First-principles data

half-Heusler HfNiSn (F-43m)
functional: revPBE
length of lattice vector a: 6.158 angstrom
lab value: a = 6.083 Å (AgAsMg type, powder)

cubic Laves phase GdAl2
functional: r2SCAN+D4
length of lattice vector a: 7.862 angstrom
lab value: a = 7.9 Å (powder)

La2S3 (Pnma)
functional: vdW-DF2
length of lattice vector a: 7.843 angstrom
unit-cell edge length b: 4.240 angstrom
c-axis length: 16.303 angstrom
lab value: a = 7.66, b = 4.22, c = 15.95 Å (diffraction, on the paper's own axes)

NdTe2 (P4/nmm)
functional: PBE
length of lattice vector a: 4.503 angstrom
c-axis length: 9.201 angstrom
lab value: a = 4.377, c = 9.06 Å (Cu2Sb type)

rhombohedral perovskite PrAlO3
functional: HSEsol
length of lattice vector a: 5.308 angstrom
c-axis length: 12.870 angstrom
lab value: a = 5.334, c = 12.97 Å (rhombohedral, hexagonal cell)

FeSi-type RuGe
functional: rVV10
length of lattice vector a: 4.939 angstrom
lab value: a = 4.846 Å (FeSi type, x-ray diffraction)

Li2SO4·H2O (P21)
functional: vdW-DF3-opt2
length of lattice vector a: 5.452 angstrom
unit-cell edge length b: 4.807 angstrom
c-axis length: 8.136 angstrom
angle β between lattice vectors a and c: 107.02 deg
lab value: a = 5.448, b = 4.834, c = 8.141 Å (single crystal, 90 K, single-crystal X-ray diffraction, on the paper's own axes)

CdP4 (P21/c)
functional: PBE
length of lattice vector a: 5.326 angstrom
unit-cell edge length b: 5.206 angstrom
c-axis length: 7.711 angstrom
angle β between lattice vectors a and c: 99.27 deg
lab value: a = 5.27, b = 5.19, c = 7.66 Å (X-ray diffraction, on the paper's own axes)

Yb (Fm-3m)
functional: r2SCAN+rVV10
length of lattice vector a: 5.143 angstrom
lab value: a = 5.46 Å (fcc, 298 K)

L21 Pd2ZrAl
functional: revPBE
length of lattice vector a: 6.494 angstrom
lab value: a = 6.39 Å (L2_1, polycrystal, powder XRD Rietveld)

monoclinic Li2ZrO3 (C2/c)
functional: r2SCAN+D3
length of lattice vector a: 5.302 angstrom
unit-cell edge length b: 9.010 angstrom
c-axis length: 5.351 angstrom
angle β between lattice vectors a and c: 111.36 deg
lab value: a = 5.422, b = 9.022, c = 5.419 Å (neutron powder diffraction, on the paper's own axes)

B2 CoAl (Pm-3m)
functional: RPBE
length of lattice vector a: 2.874 angstrom
lab value: a = 2.88 Å (β, B2, CsCl type, phase in Co-Al-W alloys)